crystal  space group  case  functional  remark  result  measured
CsPbBrCl2 perovskite  #123  -  r2SCAN  -  theoretical electronic band gap 1.92 eV  CsPbBrCl2 (alloy, Pnma): band gap = 2.88 eV
Ga4Se3Te3  #12  at the lattice parameters of Sb4Se3Te3  rev-vdW-DF2  -  DOS near E_F (about ±0.2 eV) 0.470 states/eV per atom  -
intermetallic PdAg2  #71  -  PBE  -  longest center-to-vertex distance in the Ag coordination polyhedron 2.904 Å  -
lanthanum scandium oxide LaScO3  #167  -  LDA  -  length of lattice vector a 5.698 Å; c-axis length 13.59 Å; ρ 6.046 g cm⁻³; nearest-neighbor distance averaged over all atoms 2.117 Å; shortest center-to-vertex distance in the La coordination polyhedron 2.333 Å; longest center-to-vertex distance in the La coordination polyhedron 2.333 Å  LaScO3 (perovskite, Pnma): density = 5.786 g/cm³ (from unit-cell volume)
intermetallic BaPdAgIn2  #107  -  PBEsol  -  cell volume per atom 24.9 Å³ per atom  -
sodium chromium selenide NaCrSe2  #166  uniaxial [1-100] strain of +1.5%  PBEsol  -  cell volume per atom 20.3 Å³ per atom  unstrained NaCrSe2 (R-3m): volume = 20.50 Å³/atom (300 K, diffraction)
Sr2NH  R-3m  on the lattice of Sr2NF  HSE06@PBE  -  theoretical electronic band gap 2.89 eV  -
L12 Pt3Fe  Pm-3m  -  PBEsol  not the ground state  DOS near E_F (about ±0.2 eV) 1.128 states/eV per atom; ⟨v_F⟩ 3.184 10⁵ m/s; spin polarization ratio near the Fermi energy -37.39 %; arithmetic mean of the Voigt and Reuss shear moduli 91.11 GPa; Young's modulus (Voigt–Reuss–Hill average) 244.3 GPa; elastic stiffness c11 342.2 GPa  -
indium sulfide InS  -  free-standing 2D crystal, ε_biax = -1% in plane  rSCAN  -  electron affinity χ 3.68 eV  -
cubic K3Bi  Fm-3m  +2% uniaxial strain along [110]  r2SCAN  -  cell volume per atom 40.2 Å³ per atom  unstrained K3Bi (P63/mmc): volume = 45.17 Å³/atom (diffraction)
hafnium titanium silicide HfTi3Si4  #26  -  PET-MAD-S 1.6 (machine-learned potential)  -  cell volume per atom 15.4 Å³ per atom  -
HfZrS4  P-3m1  -  PBE+D3(BJ)  -  cell volume per atom 21.7 Å³ per atom  -
In2TeSe  -  free-standing 2D crystal, ε_biax = +1% in plane  HSE06  -  electron affinity χ 3.60 eV  -
iron nickel phosphide Fe3NiP4  #6  -  PBE  -  cell volume per atom 11.5 Å³ per atom  -
TaNbAsP  #44  biaxially strained by -1.5% in the (001) plane  PBE  doubtful: the average over energy may be far from the value at the Fermi level itself, and can even change the other way  DOS near E_F (about ±0.2 eV) 0.166 states/eV per atom  -
MnTiO3-I  -  biaxially strained by -4.5% in the (0001) plane  r2SCAN  -  length of lattice vector a 4.893 Å; c-axis length 14.82 Å; ρ 4.892 g cm⁻³; nearest-neighbor distance averaged over all atoms 1.895 Å; shortest center-to-vertex distance in the O coordination polyhedron 1.857 Å; longest center-to-vertex distance in the O coordination polyhedron 2.199 Å  unstrained MnTiO3 (ilmenite, R-3): a = 5.126 Å; unstrained MnTiO3 (pyrophanite (ilmenite type), R-3): density = 4.603 g/cm³ (from unit cell)
CaMgNH  #109  biaxially strained by +0.75% in the (100) plane  LDA  -  theoretical electronic band gap 1.47 eV  -
Ga4TeSe2S  P3m1  -  PET-MAD-S 1.6+D3(BJ) (machine-learned potential)  -  frequency of the lowest Γ-point optical mode (negative values denote imaginary frequencies) 18.65 cm⁻¹  -
SnGe3Se3Te  #6  +1.5% strain along [010], no Poisson relaxation  rev-vdW-DF2  -  hole effective mass (harmonic mean over directions) 0.347 m0; strain-induced change in total energy 1.203 meV atom⁻¹; uniaxial normal stress (compression negative) 1.068 GPa  -
alpha-GaAsO4  P3121  -2% biaxial strain in the (0001) plane  SevenNet-l3i5 (machine-learned potential)  -  cell volume per atom 14.2 Å³ per atom  unstrained GaAsO4 (P3121): volume = 13.63 Å³/atom (293 K, diffraction)
V4Mn3Fe5  P63/mmc  -  PBE  -  length of lattice vector a 4.600 Å; c-axis length 15.27 Å  -
Sn2SSe  #31  -  rev-vdW-DF2  -  length of lattice vector a 4.109 Å; cell length b 11.47 Å; c-axis length 4.408 Å; ρ 5.571 g cm⁻³; nearest-neighbor distance averaged over all atoms 2.716 Å  -
SnPbSSe  R3m  -  PBEsol  -  elastic stiffness c44 50.86 GPa; ν (Hill average) 0.263; speed of sound (longitudinal, polycrystalline) 3.788 km/s; S-wave velocity of the polycrystalline material 2.147 km/s; Debye temperature from elastic wave velocities 240.1 K  -
PtPbSeTe  #123  -  r2SCAN  -  DOS near E_F (about ±0.2 eV) 0.416 states/eV per atom  -